Ba4N2HI (R-3m) was studied in DD-r2SCANH, where its computed widest gap near the Fermi level equals 2.408 eV and its computed gap between filled and empty levels equals 2.408 eV.

Within revTPSS, a neutral Ga interstitial in GaAl2P2As (Cm) (supercell of 36 atoms) is found to have a computed widest gap near the Fermi level of 1.203 eV and a computed gap between filled and empty levels of 0.000 eV.

Within SOGGA11-X, Fe substituting for Ni in cubic RbNiF3 (Pm-3m) (1 in 6) (remark: doubtful) is found to have a computed widest gap near the Fermi level of 4.973 eV.

Within DFT-r2SCAN, Zn substituting for Bi in tetragonal scheelite BiVO4 (I41/a) (1 in 4) is found to have a computed widest gap near the Fermi level of 2.248 eV and a computed gap between filled and empty levels of 0.000 eV.

In experiments on undoped LaScO3 (Pnma), the band gap is 6.0 eV (onset of optical conductivity). Hf incorporated on the Sc sublattice in orthorhombic LaScO3 (1 out of 8) was studied in r2SCAN+rVV10, where its computed widest gap near the Fermi level equals 4.502 eV and its computed gap between filled and empty levels equals 0.000 eV.

Within DFT-HSE06, a neutral S vacancy defect (2-fold site) in Ge2TeS2 (Cc) (supercell of 30 atoms) is found to have a computed widest gap near the Fermi level of 1.845 eV and a computed gap between filled and empty levels of 1.845 eV.

Within HISS, In2AlPSb2 (P3m1) is found to have a computed widest gap near the Fermi level of 0.481 eV and a computed gap between filled and empty levels of 0.481 eV.

A neutral S vacancy (site 1 of 2) in Cd3STe2 (P3m1) (48-atom cell) was studied in DFT-HSE06, where its computed widest gap near the Fermi level equals 1.287 eV and its computed gap between filled and empty levels equals 1.287 eV.